Simulation summary

trigonal Ta2Si3C5 (P3m1, #156); SevenNet-l3i5 (machine-learned potential); atomic volume: 12 Å³/atom
tetragonal BeCdGe2As4 (I-42m, #121); HSE06; atomic volume: 22 Å³/atom
La2ZnSn (Pmm2); HSE06; atomic volume: 29 Å³/atom
tetragonal RuNiCuAl3 (P4mm, #99); optB88-vdW; atomic volume: 13 Å³/atom
hexagonal YAuGe (P63mc, #186); HSE06; atomic volume: 21 Å³/atom; vs observed: volume = 20.52 Å³/atom (diffraction)
tetragonal BeAg2TiSe4 (I-4, #82), P = 1 GPa; PBEsol; atomic volume: 22 Å³/atom
orthorhombic RbSr3ZnPAs2 (Pmm2, #25); PBEsol; atomic volume: 35 Å³/atom
monoclinic MgCd2Sc6In3 (C2/m, #12); PET-OMat-S (machine-learned potential); atomic volume: 23 Å³/atom
rhombohedral Ca2RuZn3 (R-3m, #166); HSE06; atomic volume: 19 Å³/atom
hexagonal ZnTe (P6422, #181), +0.75% strain applied along the [0001] axis; LAK; atomic volume: 28 Å³/atom; vs observed: unstrained ZnTe (F-43m): volume = 28.22 Å³/atom (diffraction)
rhombohedral Mn5Fe3 (R32, #155); SevenNet-l3i5 (machine-learned potential); atomic volume: 11 Å³/atom
cubic IrZnCuGa (F-43m, #216); HSE06; atomic volume: 14 Å³/atom
Ti4CoNi7 (P2/m); PBEsol; atomic volume: 12 Å³/atom
tetragonal LaPdZnGe2 (I-4m2, #119), (110) in-plane biaxial strain of +2%; BEEF-vdW; atomic volume: 20 Å³/atom
epsilon-Au3In, -3% strain applied along the [001] axis; optB88-vdW; atomic volume: 19 Å³/atom; vs observed: unstrained Au3In (Pmmn): volume = 17.98 Å³/atom (diffraction)
ZnInAsS (R3m); PET-OMAD-S (machine-learned potential); atomic volume: 24 Å³/atom
trigonal Y2CN2O2 (P-3m1, #164); TM; atomic volume: 14 Å³/atom
TaTiFe4 (F-43m); r²SCAN+rVV10 (remark: doubtful); atomic volume: 13 Å³/atom
monoclinic Zr8AgAuIn2 (C2/m, #12), (001) in-plane biaxial strain of +1%; PET-MAD-S 1.6 (machine-learned potential) (remark: doubtful: it relaxed to a cell whose proportions differ from the given one's by over 8%); atomic volume: 22 Å³/atom
monoclinic InGaAlSb3 (Cm, #8); PET-OMAD-S (machine-learned potential); atomic volume: 31 Å³/atom
AgCuBi (I4mm); optB86b-vdW; atomic volume: 20 Å³/atom
cubic Li4Ta3NbO12 (Im-3m, #229); r2SCAN; atomic volume: 12 Å³/atom
trigonal HgZn7S6Te2 (P3m1, #156); r2SCAN; atomic volume: 22 Å³/atom
hexagonal Pd6InSb (P-6m2, #187); r2SCAN; atomic volume: 16 Å³/atom
tetragonal TiSi4C5 (I-4, #82); PET-OMAD-S (machine-learned potential); atomic volume: 11 Å³/atom
tetragonal TiCoPtGa (I-4m2, #119); r2SCAN; atomic volume: 14 Å³/atom
orthorhombic W2RuNi (Pmm2, #25), -1% strain applied along the [001] axis; AM05; atomic volume: 14 Å³/atom
Hf2GaBi3 (P-4m2), -4.5% biaxial strain in the (001) plane; WC; atomic volume: 23 Å³/atom
orthorhombic OsSb4 (C2221, #20); PBEsol; atomic volume: 25 Å³/atom
MgGeAs2 (Pna21); PET-OMat-S (machine-learned potential); atomic volume: 26 Å³/atom
trigonal CaClI (P3m1, #156); rVV10; atomic volume: 33 Å³/atom
trigonal InNH2 (P3m1, #156); rev-vdW-DF2; atomic volume: 13 Å³/atom